Calculated properties

crystal & symmetry & system & lab value & theory & max. atomic spin moment m_s [μB] \\
\hline
tetragonal K1 O4 Ru1 & I41/a & (110) plane strained biaxially by +4.5%, remaining dimensions unchanged & unstrained K1 O4 Ru1 (I41/a): ordered moment 0.57 μB (for Ru, 3.5 K, neutron powder diffraction) & DFT (PBE) & 0.469 \\
CsK2MnF6 & I4/mmm & - & - & DFT (r2SCAN) & 3.740 \\